As measured, CrF3 (R-3c) has a formation enthalpy of -1147 kJ/mol (298.15 K, critical assessment of measured equilibria). We ran r2SCAN+U on CrF3 [R-3c] and found that its formation energy from the elements is -3.0 eV atom⁻¹.
We ran r2SCAN+U on YCu3Ru4O12 [Im-3] (remark: the magnetic order is undecided) and found that its magnetic moment per atom is 0.4 μ_B/atom.
We ran r2SCAN on a (20-21)-oriented surface of beta-Nb2C [P-31m] and found that its work function φ is 3.4 eV.
We ran r2SCAN on SrMn3HfN5 [Cmcm] and found that its formation energy from the elements is -0.9 eV atom⁻¹.
When SmGdCrNiSi4 [Pmmn] is calculated with r2SCAN, the formation energy from the elements is -0.7 eV atom⁻¹.
When NiAl3O4(OH)4 [P-1] is calculated with r2SCAN+U, the volume per atom is 7 A^3/atom.
We ran r2SCAN with spin-orbit coupling in second variation on Mn3Os3Ga2 [P-4m2] and found that its orbital magnetic moment of the most magnetic atom (r2SCAN) is 0.034 μ_B.
We ran r2SCAN on FeRuO4 [P2_12_12] and found that its formation energy from the elements is -1.3 eV atom⁻¹.
When Ca2YSe [P4/nmm] (compare: mixture) is calculated with RPBE, the V0 (RPBE) is 35.32 A^3/atom and the E_form (GGA-RPBE) is -0.827 eV atom⁻¹.
Measurements on B2O3 (phase not stated) find a mean surface energy of 0.096 J/m² (solid). When a (110)-oriented surface of beta-B2O3 [Cmc2_1] is calculated with r2SCAN+rVV10, the surface energy per unit area is 0.8 J/m^2.
We ran the RPA on the bulk modulus (on r2SCAN's orbitals) on ZrTi3TaN5 [R3m] and found that its B0 (RPA) is 292 GPa.
We ran r2SCAN+rVV10 on Mg4Co6PdAs6 [Im-3m] and found that its G is 78 GPa and its Young's modulus is 194 GPa.